DFT results

- orthorhombic CrMgMoO4 (space group No. 74): r²SCAN+U average volume per atom 11.2 Å³ per atom
- NaAlMoO4F2 (space group P21/c): DFT-HSE06 computed minimum vertical gap between the valence and conduction bands 5.59 eV
- tetragonal BaI3Tl (space group No. 129): r²SCAN+rVV10 average volume per atom 43.0 Å³ per atom
- monoclinic KP2SiZn (space group No. 12): DFT-r2SCAN ΔHf -0.47 eV per atom
- Na2PbSeBr2 (space group I4/mmm): DFT-r2SCAN average electron effective mass 0.19 m₀
- rhombohedral Au3NaS2 (space group No. 166): DFT-r2SCAN ΔHf -0.43 eV per atom
- hexagonal NiTl (space group No. 191): DFT (LDA) magnetic moment 0.00 μB/atom
- tetragonal PPbPt3 (space group No. 99): DFT-r2SCAN magnetic moment 0.00 μB/atom
- BiB3O6 (space group C2): r²SCAN+rVV10 static dielectric constant κ 34.1; vs observed: static permittivity 12 (α, single crystal, 298 K, eps11 component, constant stress, impedance method)
- Sb2Te3 (space group P-3m1): DFT-r2SCAN theoretical density 6.01 g/cm3, signed distance to the hull of all other phases (positive above) -34 meV per atom, atomisation energy per atom 2.51 eV per atom; vs observed: Sb2Te3 (R-3m): density 6.5 g/cm³ (300 K), cohesive energy 2.53 eV per atom (heats of formation)
- rhombohedral CaF6Tl4 (space group No. 167): DFT-r2SCAN high-frequency dielectric constant ε∞ 3.42, wavenumber of the softest optical phonon -11 cm⁻¹, highest phonon frequency 384 cm⁻¹
- rhombohedral O3Sc2 (space group No. 167): Boltzmann equation in r²SCAN fractional contribution of intermode tunnelling to κph at T = 300 K from the phonon Boltzmann equation in r2SCAN 3 %, Tr(κL)/3 (r2SCAN, T = 300 K) 15.5 W/m·K, κL,max/κL,min at 300 K (r2SCAN, BTE) 1.00, lattice thermal conductivity along the least conductive direction at 300 K (BTE, r2SCAN) 15.52 W/m·K, r2SCAN Boltzmann-equation mean phonon linewidth relative to frequency at 300 K 1.4 %; vs observed: O3Sc2 (Ia-3): thermal conductivity 17 W/(m K) (polycrystal, 300 K)
- cubic Br6Rb2S (space group No. 225): r²SCAN+rVV10 with independent particles and r²SCAN+rVV10's gap, at long wavelengths long-wavelength birefringence in the independent-particle approximation 0.000, static refractive index in the independent-particle approximation 2.57
- tetragonal Bi4I2Sr3 (space group No. 139): r²SCAN+rVV10 average volume per atom 36.0 Å³ per atom
- tetragonal HfZnZr2 (space group No. 123): DFT-PBEsol theoretical density 8.82 g/cm3, density of states at the Fermi energy 1.12 per eV per atom
- rhombohedral Cl3LiSn (space group No. 161): r²SCAN+rVV10 bulk modulus 16 GPa